First-principles data

ZnO (zinc oxide) (P31m, trigonal) was studied in hybrid DFT (HSE06), where its theoretical energy band gap equals 2.41 eV. Experiment gives ZnO (wurtzite, P63mc) a band gap of 3.37 eV.

pyrochlore bismuth zirconate was studied in HSEsol, where its theoretical energy band gap equals 3.91 eV. As measured, Bi2Zr2O7 (defect fluorite, Fm-3m) has a band gap of 2.27 eV (powder, UV-Vis-NIR diffuse reflectance).

Ga2Si4Ta3 (Fddd, orthorhombic) was studied in DFT (r2SCAN), where its theoretical energy band gap equals 0.00 eV.

Al3Ga2Sc (P4/mmm, tetragonal) was studied in DFT (r2SCAN), where its theoretical energy band gap equals 0.00 eV.

Within hybrid DFT (HSE06), BHP (Cm, monoclinic) is found to have a theoretical energy band gap of 2.88 eV.

cubic dicalcium stannide was studied in hybrid DFT (HSE06), where its theoretical energy band gap equals 1.04 eV. When Ca2Sn (Pnma) is measured, the band gap is 0.9 eV (298 K).

Within r2SCAN+rVV10, KTl3F4 (P4/nmm) is found to have a theoretical energy band gap of 3.30 eV.

Within r2SCAN+rVV10, CuReCl4 (P63mc) is found to have a theoretical energy band gap of 0.68 eV.

CsNaPtTe3 (P21/m, monoclinic) was studied in hybrid DFT (HSE06), where its theoretical energy band gap equals 1.53 eV.

Within hybrid DFT (HSE06), O10RuTi4 (P42/mnm, tetragonal) is found to have a theoretical energy band gap of 2.19 eV.

AlCe2LiO16V4 (C2/m, monoclinic) was studied in hybrid DFT (HSE06), where its theoretical energy band gap equals 3.50 eV.

Within DFT (r2SCAN), Na2O10Ti5 (Cmcm, orthorhombic) is found to have a theoretical energy band gap of 0.00 eV.

K2O4Ti (C2/c, monoclinic) was studied in DFT (r2SCAN), where its theoretical energy band gap equals 3.69 eV.

Within DFT (r2SCAN), Ca3Mg4Si4 (Immm, orthorhombic) is found to have a theoretical energy band gap of 0.00 eV.

GaNa3O8P2 (P-1, triclinic) was studied in hybrid DFT (HSE06), where its theoretical energy band gap equals 6.22 eV.

GaO9V3 (C2/c, monoclinic) was studied in DFT (r2SCAN), where its theoretical energy band gap equals 2.81 eV.

SnH6C2P2O6 (P31c, trigonal) was studied in hybrid DFT (HSE06), where its theoretical energy band gap equals 6.56 eV.

Al2TaVN4 (Pmmn) was studied in DFT (r2SCAN), where its theoretical energy band gap equals 0.75 eV.

BCl12Y5Zr2 (P-1, triclinic) was studied in hybrid DFT (HSE06), where its theoretical energy band gap equals 0.00 eV.

Within hybrid DFT (HSE06), RbAu (P63/mmc) is found to have a theoretical energy band gap of 3.23 eV.

Within hybrid DFT (HSE06), WSeS (Pm) is found to have a theoretical energy band gap of 1.46 eV. Experiment gives WSeS (P3m1) an optical gap of 1.89 eV (film, 1 layer, 4 K, reflectance contrast and photoluminescence).

CaCdTe2 (R-3m, rhombohedral) was studied in hybrid DFT (HSE06), where its theoretical energy band gap equals 1.44 eV.

Within hybrid DFT (HSE06), BaGa4O7 (P-31c, trigonal) is found to have a theoretical energy band gap of 4.91 eV.

Fe12MgSn12 (P6/mmm, hexagonal) was studied in DFT (r2SCAN), where its theoretical energy band gap equals 0.00 eV.